* Zn4Be3S5Se2 [No. 160], sheared by +4.5% between the [1-100] and [0001] axes: r²SCAN hole mass (harmonic mean over directions) 0.512 m_e, energy relative to the unstrained cell 4.147 meV/atom, shear stress 1.641 GPa
* IrFeHf2 [No. 123]: GGA-PBEsol formation energy -0.65 eV/atom
* La4Mg4N4SO3 [No. 8], biaxially strained by +4.5% in the (001) plane: HSE calculated smallest direct gap 1.899 eV, energy relative to the unstrained cell 21.22 meV/atom, mean in-plane stress, positive in tension 4.271 GPa
* SnAuZr [No. 186]: PET-OMAD-S (machine-learned potential) (remark: without LO-TO splitting) highest zone-center phonon frequency 184 cm-1
* Ca3V2O8 (tricalcium divanadate) [No. 12], uniaxial [010] strain of -2.25%: HSE calculated smallest direct gap 5.246 eV; vs experimental value: unstrained Ca3V2O8 (R3c): optical gap 3.55 eV (powder, UV-vis diffuse reflectance onset)
* GaCd2LiS4 [No. 82], biaxially strained by +3% in the (001) plane: CHGNet 0.3.0 (machine-learned potential) volume 23.5 Å³/atom
* Bi2SnHf6 [No. 189], uniaxial [0001] strain of -1.5%: r²SCAN lattice constant a 7.686 Å, lattice constant c 3.984 Å, density 13.10 g/cm³, mean distance to the nearest neighbour 2.905 Å, shortest distance from Bi to its first shell of neighbours 2.926 Å, longest distance from Bi to its first shell of neighbours 3.083 Å
* K6Fe2O5 [Cm], +1.6% uniaxial strain along [001]: mTASK (remark: doubtful: the result may owe much to the strain of another method's geometry) largest spin moment on one atom 3.620 μB
* InYb [No. 221]: GGA-PBEsol volume 25.9 Å³/atom; vs experimental value: volume 27.60 Å³/atom (diffraction)
* CrNaF6 [No. 225], constrained to the NaMoF6 lattice: r²SCAN spin polarisation near the Fermi level 100 %, largest spin moment on one atom 1.142 μB
* VTa2TiC3 [No. 160]: PET-OMat-S (machine-learned potential) lowest optical phonon at the zone centre (negative if imaginary) 84.78 cm⁻¹
* SrI2 (strontium diiodide) [No. 166]: r2SCAN+D3(BJ) shear modulus (Hill average) 5.82 GPa, Young's modulus (Hill average) 14.93 GPa, elastic constant C11 24.15 GPa, elastic constant C12 8.03 GPa, elastic constant C13 7.14 GPa
* Ga2AlPSe3 [Cm]: GGA-PBEsol calculated smallest direct gap 0.664 eV
* Sn2HgPbSeS3 [No. 8]: GGA-PBEsol mean distance from the Hg site to its 6 nearest neighbours 2.891 Å
* CeReIn5 [P4/mmm]: r²SCAN formation energy -0.19 eV/atom
* V2MgS4 [No. 227], two-up, two-down spin sequence: SCAN+rVV10 largest spin moment on one atom 1.772 μB, energy relative to the parallel start -26.24 meV per V atom